Benchmark for Na6MnTe4 (P63mc)

Volume. Calculations give 30.56 Å³/atom with r2SCAN and 29.99 Å³/atom with r2SCAN+rVV10. Measurements give 31.36 Å³/atom (diffraction).

Lattice constant c. Calculations give 7.578 Å with PBEsol. Measurements give 7.748 Å (diffraction).

Lattice constant a. Calculations give 9.977 Å with PBEsol. Measurements give 10.14 Å (diffraction).